Within PET-OMat-S (machine-learned potential), cubic VPb in #198 is found to have an average volume per atom of 20.2 A^3/atom.
Within DFT (PBEsol), hexagonal Ca3Cu3As2Sb in #189 is found to have an average volume per atom of 19.2 A^3/atom.
Experiment gives PbSnO3 (Fd-3m) a volume of 15.39 Å³/atom (diffraction). Within HSE06 hybrid DFT, pyrochlore PbSnO3 is found to have an average volume per atom of 14.9 A^3/atom.
Within PET-OMAD-S (machine-learned potential), tetragonal HfZr2Mg3 in #139 ((110) in-plane biaxial strain of -3%) is found to have an average volume per atom of 20.9 A^3/atom.